AuScS2 (R-3m) by r²SCAN -> average volume per atom 22.8 Å³ per atom
VNi2Si2 (I4/mmm) by GGA-PBEsol -> average volume per atom 12.1 Å³ per atom
BeCdSe₂ (Pmn2₁, no. 31) by r2SCAN+D3(BJ)-ATM -> static relative permittivity 9.3
ScMoB₂ (Amm2, no. 38) by r²SCAN -> average volume per atom 11.4 Å³ per atom
PbF₄ (lead(IV) fluoride) (I4/mmm, no. 139), +1% (001) biaxial strain by PET-OMat-S+D3(BJ) (machine-learned potential) -> E(ε) − E(0) 1.931 meV per atom, average in-plane stress (tensile positive) 1.966 GPa
wurtzite beryllia, +2% (101̄0) biaxial strain by GGA-PBEsol -> average volume per atom 7.1 Å³ per atom; vs experiment: unstrained BeO (P63mc): volume 6.90 Å³/atom (diffraction)
BaMg₄O₅ (C2/m, no. 12) by rigid-ion Morse (force field) (remark: without LO-TO splitting) -> top zone-centre optical mode 698 cm⁻¹
Zn₅Si (P6̄2m, no. 189) by GGA-PBEsol -> D_calc 6.732 g/cc, mean NN distance 2.643 Å, lattice parameter a 4.578 Å, c 4.825 Å, mean bond length between the Zn site and its 12 nearest neighbours 2.749 Å